According to r2SCAN+rVV10, Bi2O2Se (space group I4/mmm) has an energy of formation of -1.11 eV per atom. Experiment gives it a formation enthalpy of -438 kJ/mol (give or take 0.035, at 298 K, from decomposition pressures).
At the vdW-DF2 level, rhombohedral InNaSe2 (space group No. 166) shows a volume of 26.7 Å³ per atom. Experiment gives InNaSe2 (R-3m) a volume of 23.79 Å³/atom (diffraction).
At the PBE0 level, tetragonal Mn2BaP2 (space group No. 139) shows a theoretical least direct gap of 2.02 eV.
According to DFT-PBE, B20 cobalt monosilicide (space group No. 198) has a volume of 10.9 Å³ per atom.
At the r2SCANh level, rocksalt potassium hydride shows a theoretical least direct gap of 4.51 eV.
At the optB86b-vdW level, tetragonal lutetium nickel borocarbide (space group No. 139) shows an elastic constant C33 of 314 GPa, an elastic constant C44 of 56.5 GPa and an elastic constant C66 of 147 GPa. As measured, it has a C33 of 306.8 GPa (77 K, ultrasonic phase method), a C44 of 59.7 GPa (77 K, ultrasonic phase method) and a C66 of 157.1 GPa (77 K, ultrasonic phase method).
According to BLYP, orthorhombic tetrapotassium hexaniobate (space group No. 33) (remark: without LO-TO splitting) has a top optical phonon of 870 cm⁻¹.
According to r2SCAN with independent particles and G0W0's gap, at long wavelengths, wurtzite beryllium oxide (on the r2SCAN structure) has a refractive index of 1.63 and a birefringence of 0.0114. In experiments on it, the refractive index is 1.72 (hexagonal, at 589 nm) and the size of the birefringence is 0.014 (single crystal).
According to G0W0@HSE06, pyrophanite (manganese titanate) (space group No. 148) (on the r2SCAN+U structure) has a theoretical least direct gap of 4.24 eV.
At the LAK level, cubic Sn3Ce (space group No. 221) shows a volume of 28.2 Å³ per atom. In the lab, it shows a volume of 26.14 Å³/atom (diffraction).
According to RPA, NaSi3BO8 (space group P-1) (on the r2SCAN structure) (remark: Reuss's bound; on PBEsol's orbitals, and not r²SCAN's; only a stand-in for this quantity) has a bulk modulus of 66 GPa. Experimentally, it has a bulk modulus of 69 GPa (reedmergnerite, single crystal, high-pressure X-ray diffraction).
According to BEEF-vdW, C15 Co2Hf (space group No. 227) has a volume of 13.8 Å³ per atom. When Co2Hf (Fd-3m) is measured, the volume is 13.68 Å³/atom (diffraction).
At the r2SCAN, corrected for spin-orbit coupling level, monoclinic Al4W (space group No. 8) shows an energy of formation of -0.14 eV per atom.
According to vdW-DF-cx, ilmenite FeTiO3 (space group R-3) has an energy of formation of -2.33 eV per atom. Measurements on it find a formation enthalpy of -1231.9 kJ/mol, or -2.5537 eV/atom (ilmenite, 298.15 K).
According to vdW-DF-cx, FeSi2 (space group Cmce) has a volume of 12.3 Å³ per atom. In experiments on FeSi2 (Cmce), the volume is 12.54 Å³/atom (diffraction).
According to BLYP, α-gallium telluride (remark: it relaxed far from the starting structure) has a static permittivity of 6.8. As measured, GaTe (C2/m) has a static permittivity of 9.66 (monoclinic, in the basal plane).
According to r2SCAN+D4, cubic spinel cadmium chromite has a spin moment of Cr of 2.43 μB.
At the rev-vdW-DF2 level, YGa2 (space group P6/mmm) shows a volume of 20.7 Å³ per atom. When it is measured, the volume is 21.05 Å³/atom (diffraction).
According to r2SCAN+rVV10, delta-TiH2 (space group Fm-3m) has a volume of 7.1 Å³ per atom. As measured, TiH2 (Fm-3m) has a volume of 7.42 Å³/atom (diffraction).
According to DFT (LDA), cubic Cd6Yb (space group No. 197) has an energy of formation of -0.23 eV per atom.
According to r2SCAN+D4, cubic MnKCs2F6 (remark: in the listed cell's axes, as a mean over any domains of the calculated I4/mmm structure) has an elastic constant C11 of 75.5 GPa, an elastic constant C12 of 22.7 GPa, an elastic constant C13 of 22.7 GPa, an elastic constant C33 of 75.5 GPa, an elastic constant C44 of 15.5 GPa and an elastic constant C66 of 15.5 GPa.
According to optB88-vdW, tetragonal neodymium tetraboride (space group No. 127) has a volume of 10.8 Å³ per atom. In the lab, it shows a volume of 10.56 Å³/atom (diffraction).
At the DFT-r2SCAN level, cubic carbon (space group No. 227) (on the r2SCAN+rVV10 structure) (remark: of the electrons alone, at long wavelengths) shows a refractive index of 2.40 and a birefringence of 0.000. Experimentally, C (Fd-3m) has a refractive index of 2.4195 (diamond, at 589 nm). Experimentally, C (graphite, P63/mmc) has a size of the birefringence of 0.5 (single crystal).
At the AM05 level, orthorhombic tetraindium tritelluride (space group No. 58) shows a lattice constant a of 12.750 Å, a lattice constant b of 15.514 Å and a lattice constant c of 4.476 Å. As measured, it has a = 12.756, b = 15.63, c = 4.441 Å (diffraction, on the paper's own axes).
At the RPBE level, Al2Mn3Si3O12 garnet shows a lattice constant a of 11.840 Å. In experiments on Al2Mn3Si3O12 (Ia-3d), a = 11.6 Å (spessartite (garnet, S1_4)).
According to vdW-DF2, orthorhombic yttrium orthoaluminate (space group No. 62) has a bulk modulus of 179 GPa. As measured, it has a bulk modulus of 192 GPa (isothermal equation of state from diffraction to 8.8 GPa).
According to vdW-DF-cx, tetragonal thorium oxyselenide (space group No. 129) has a lattice constant a of 4.011 Å and a lattice constant c of 7.011 Å. In experiments on ThOSe (P4/nmm), a = 4.04, c = 7.02 Å (PbFCl type).
According to LAK, yellow-phase CsSnI3 (space group Pnma) has a lattice constant a of 10.604 Å, a lattice constant b of 4.878 Å and a lattice constant c of 18.102 Å. Measurements on it find a = 10.35, b = 4.763, c = 17.684 Å (300 K, diffraction, on the paper's own axes).
According to DFT (LDA), tetragonal Fe14Y2B (space group No. 136) (remark: in its own antiferromagnetic order) has a net moment of 0.00 μB per atom. Experimentally, Fe14Y2B (P42/mnm) has a saturation moment per atom of 1.79 μB (tetragonal R2Fe14B, 77 K).
According to DFT-r2SCAN, tetragonal AuHf2 (space group No. 139) has a lattice constant a of 3.224 Å and a lattice constant c of 11.657 Å. In the lab, it shows a = 3.231, c = 11.606 Å (C11b).
At the r2SCAN with independent particles and HSE06's gap, where absorption reaches 1 per μm level, pseudo-hollandite Cr5TlSe8 (on the r2SCAN structure) (remark: by direct transitions alone, 0.33 eV above the indirect gap) shows a theoretical optical gap of 1.21 eV.
At the DFT-r2SCAN level, defect chalcopyrite cadmium indium telluride (space group No. 82) shows a theoretical least direct gap of 1.35 eV. As measured, it has a smallest direct gap of 1.25 eV.